First-principles data

Q: What does PBE give for wurtzite zinc oxide (10-10) (11.4-Å-thick slab)?
A: The electron affinity is 4.92 eV.
In the lab, it shows an electron affinity of 4.6 eV ((10-10) face).

Task: estimate the PBEsol result for CuTh2 in No. 140.
Answer: density of states within about 0.4 eV of the Fermi energy 1.130 states/eV per atom

Q: What does MACE-MPA-0 (machine-learned potential) give for V2ZrSi6 in No. 21?
A: The heat of formation is -0.43 eV atom⁻¹.

Q: What does PET-MAD-S 1.6 (machine-learned potential) give for ordered Mg0.5Zn0.5Se (11-20) in No. 156 (6.2-Å-thick slab)?
A: The γ_surf is 0.47 J m-2.

Task: estimate the PBEsol result for the (001) surface of galena (PbS) in Fm-3m (15.0 Å film).
Answer: electron affinity 3.63 eV
Experimentally, PbS (Fm-3m) has an electron affinity of 4.6 eV (300 K).

Task: estimate the PET-OMat-S (machine-learned potential) result for CoAgSn2 in Pmn21.
Answer: mean atomic volume 20.1 Å^3/atom

Task: estimate the PBEsol result for ordered Cs0.25Rb0.75Cl in No. 229.
Answer: mean atomic volume 30.7 Å^3/atom

Task: estimate the PBE result for the (11-20) surface of LiBiO3 (lithium bismuthate) in No. 167 (5.5-Å-thick slab).
Answer: E_vac − E_VBM 6.97 eV